DFT results

Measurements on Ta2C (P-3m1) find a volume of 13.77 Å³/atom (293 K, diffraction). We ran SG4 on anti-CdI2-type Ta2C and found that its volume is 13.6 Å³ per atom. When anti-CdI2-type Ti2O is calculated with GFN1-xTB (tight binding), the volume is 12.5 Å³ per atom. We ran r2SCAN on NiCoIn2Sb2 (space group R3m) ((10-10) in-plane biaxial strain of -0.5%) and found that its volume is 19.5 Å³ per atom. When PdRb2Se2 (space group Immm) is calculated with LDA, the volume is 27.5 Å³ per atom.